Simulation summary

trigonal BaYFe$_{3}$O$_{7}$ in No. 149 | r2SCAN | density: 4.83 g/cm³ | cohesive energy: 5.74 eV/atom
monoclinic K$_{2}$P$_{4}$O$_{11}$ in No. 5 | HSE06 | calculated band gap: 7.05 eV
orthorhombic LiSiBO$_{4}$ in No. 20 | DD-r²SCANH | calculated band gap: 10.72 eV
tetragonal CsFeCdAs$_{2}$ in No. 129 | r2SCAN | volume: 27.4 Å³ per atom
SrPb2NiO6 in R3, double counting: following, kelvin: 600 | PBEsol+DMFT at 600 K | magnetic ions' share of the states at the poorer edge of that gap: 1 %
cubic potassium aluminate | r2SCAN | volume: 15.9 Å³ per atom [expt.: KAlO2 (Pbca): volume 14.35 Å³/atom (diffraction)]
orthorhombic MgMnS$_{2}$ in No. 17 | HSE06 | calculated band gap: 3.17 eV
tetragonal silver tetrafluoroaurate (AgAuF$_{4}$) in No. 140, gap: HSE06 | the Bethe-Salpeter equation (on r²SCAN's bands, from HSE06's gap) | photon energy of the first bright exciton (counted from HSE06's gap): 2.15 eV
tetragonal Cu$_{2}$FeGeS$_{4}$ in No. 115 | r2SCAN | density: 4.23 g/cm³ | energy above competing phases: 97 meV/atom | cohesive energy: 3.89 eV/atom | states at Fermi level: 0.36 per eV per atom [expt.: Cu2FeGeS4 (tetragonal, I-42m): density 4.25 g/cm³ (experimental density)]
Cs2Ga2U3O13 in R-3m | r²SCAN+U | volume: 17.9 Å³ per atom
MgCdP8 in P-1 | r2SCAN | volume: 20.2 Å³ per atom
natisite-type Li$_{2}$TiGeO$_{5}$ | r2SCAN | density: 3.69 g/cm³ | energy above competing phases: 1 meV/atom | cohesive energy: 5.41 eV/atom
tetragonal WNi$_{2}$Ir$_{4}$Ga in No. 123 | r2SCAN | volume: 13.4 Å³ per atom
Mn7O12 in C2/m | r²SCAN+U | volume: 11.4 Å³ per atom
Li2RbAsS4 in I-42m | r²SCAN+rVV10 | density: 2.72 g/cm³ | energy above competing phases: -1 meV/atom | cohesive energy: 3.42 eV/atom
orthorhombic indium(I) bromide (InBr) in No. 63 | G0W0@r²SCAN, before the exciton | calculated band gap by G0W0, before the exciton: 1.82 eV